Simulation summary

Formula; Symmetry; Case; lab value; Method; Heat of formation [eV per atom]
KNiF5; P21; -; -; r²SCAN; -2.20
NaNbO2; #194; -; -; r²SCANh; -2.48
CaV2O6; #139; -; CaV2O6 (C2/m): formation enthalpy = -2329 kJ/mol (298 K, Kubaschewski's thermochemical tables); HSE; -2.54
ScCdSbTe; #186; -; -; r²SCAN; -0.80
MgCu2Si2; #139; -; -; GGA-PBEsol; -0.12
SrCu6O4; Pbcn; -; -; r²SCAN+U; -1.00
WMoO6; P-1; no spin; -; r²SCAN; -2.19
Ta2ReMn; #225; -; -; r²SCAN; -0.29
CaZnGaAs2; #166; -; -; r²SCAN; -0.78
Tl2PdAs4Se8; #8; -; -; r²SCAN+rVV10; -0.23
NaNbSiO5; P21/c; -; -; r²SCAN; -2.86
AgMg2AlSe4; I-42m; -; -; r²SCAN+rVV10; -1.08
TaRe2B; #62; -; -; r²SCAN; -0.47
MoGeAs; Pnma; -; -; HSE; -0.06
Cd2Sn2Sb3P; #5; -; -; r²SCAN+rVV10; -0.06
Y2Ag6O2Br7Cl; #99; -; -; r²SCAN; -1.38